Computed values

formula	symmetry	case	functional	V/N [Å³/atom]	observed
HfZr	P-6m2	under 1.5 GPa	PBE	22.6	-
NaGa4	I4/mmm	-	AM05	19.8	volume 19.96 Å³/atom (diffraction)
WCrSi4	Cmmm	+1.6% biaxial strain in the (001) plane	PBEsol	12.9	-
Fe2HgN2O8	Fddd	-	PBE+U	11.5	-
ZrAg5Sn2	Pmm2	biaxially strained by +2% in the (100) plane	LDA	18.8	-
HfTi6C7	R-3m	-1.5% biaxial strain in the (0001) plane	PET-OMat-S (machine-learned potential)	10.3	-
CSi3	P3m1	under 1.5 GPa	PBEsol	15.2	-
Hf3TiO8	P-4m2	-	r2SCAN	10.7	-